Within DFT-HSE06, HfAuAg4 (F-43m) (on the lattice of HfAuCu4) is found to have a DOS within ~0.2 eV of E_F of 0.452 states/eV per atom.

CoCu3Ni (#44) (pressurized to 20 GPa) was studied in EAM (force field), where its volume per atom equals 10 A^3/atom.

Within DFT-PBEsol, CaCrO4 (#74) is found to have a calculated band gap of 2.5 eV.

AgInS (#46) was studied in r²SCAN+D3(BJ), where its calculated density equals 5.721 g/cm³, its average nearest-neighbor distance equals 2.494 Å, its length of lattice vector a equals 6.617 Å, its unit-cell parameter b equals 8.041 Å, its c-axis lattice parameter equals 11.12 Å and its average distance from the In site to its 2 nearest neighbors equals 2.737 Å.

Within DFT-r2SCAN, O4Sr (#15) is found to have a calculated density of 4.063 g/cm³, an average nearest-neighbor distance of 1.585 Å, a length of lattice vector a of 4.906 Å, a unit-cell parameter b of 7.958 Å, a c-axis lattice parameter of 6.361 Å and an interaxial angle β in the conventional cell of 93.51 °.

LiSbSe2 (#166) was studied in PET-OMat-S (machine-learned potential), where its lowest optical-branch frequency at the BZ center (negative for an imaginary mode) equals 24.74 1/cm.

MoNbS4 (Pmma) was studied in DFT (LDA) (remark: doubtful: it includes the strain energy of another functional's geometry), where its energy relative to the Pmmn ordering equals 1.318 meV atom⁻¹.

Within DFT-PBEsol, Al2Se3 (#33) is found to have a volume per atom of 21 A^3/atom. Experimentally, Al2Se3 (Cc) has a volume of 24.63 Å³/atom (diffraction).